{"compound": "MoNiN2", "space_group": "P63/mmc", "method": "r2SCAN", "K_0 [GPa]": 254}
{"compound": "Zr4Sb3", "space_group": "I-43d", "method": "r2SCAN", "K_0 [GPa]": 111}
{"compound": "AlFe3Na4O8", "space_group": "P1", "method": "r²SCAN+U", "K_0 [GPa]": 79}
{"compound": "MnBiO3", "space_group": "C2/c", "method": "r²SCAN+U", "K_0 [GPa]": 119}
{"compound": "MgB2C6", "space_group": "F222", "method": "r2SCAN", "K_0 [GPa]": 154}
{"compound": "ilmenite-type PbCaO3", "method": "r2SCAN", "K_0 [GPa]": 117}
{"compound": "perovskite NiKF3", "experiment": "bulk modulus 85.07 GPa (perovskite, 298 K, adiabatic, ultrasonic pulse)", "method": "r²SCAN+U", "K_0 [GPa]": 86}
{"compound": "Al2CoV", "space_group": "P4/mmm", "method": "r2SCAN", "K_0 [GPa]": 158}
{"compound": "OsAlO4", "space_group": "I41md", "method": "r2SCAN", "K_0 [GPa]": 250}
{"compound": "SrNiN", "space_group": "Pnma", "method": "PBEsol", "K_0 [GPa]": 71}
{"compound": "V5Si4O13F2", "space_group": "P1", "method": "r²SCAN+rVV10", "K_0 [GPa]": 57}
{"compound": "Cu2In2O5", "space_group": "P21212", "method": "r²SCAN+U", "K_0 [GPa]": 156}
{"compound": "V3MgO8", "space_group": "P21/c", "method": "r²SCAN+U", "K_0 [GPa]": 104}
{"compound": "ZnFe2Ti", "space_group": "Fm-3m", "method": "r2SCAN", "K_0 [GPa]": 123}
{"compound": "Pd3CoGe2", "space_group": "P-62m", "method": "r2SCAN", "K_0 [GPa]": 163}
{"compound": "FeNa3N2", "space_group": "Ia-3", "method": "r2SCAN", "K_0 [GPa]": 66}
{"compound": "CrFeNi2O5", "space_group": "C2/m", "method": "r²SCAN+U", "K_0 [GPa]": 188}
{"compound": "CsK4GeO3N2H3", "space_group": "P1", "method": "r2SCAN", "K_0 [GPa]": 31}
{"compound": "CdC2Br2", "space_group": "P-3m1", "method": "r²SCAN+D4", "K_0 [GPa]": 41}
{"compound": "Ru2Cr2O11", "space_group": "R-3c", "method": "r²SCAN+U+rVV10", "K_0 [GPa]": 35}
{"compound": "BiPO4", "space_group": "P213", "experiment": "BiPO4 (P21/c): bulk modulus 117 GPa (high-pressure powder X-ray diffraction)", "method": "r2SCAN", "K_0 [GPa]": 54}
{"compound": "Co2RhPd2", "space_group": "I4/mmm", "method": "r2SCAN", "K_0 [GPa]": 198}
{"compound": "PuCmFe4", "space_group": "R-3m", "method": "r2SCAN", "K_0 [GPa]": 101}
{"compound": "GaRh4Fe3", "space_group": "P42/mmc", "method": "r2SCAN", "K_0 [GPa]": 215}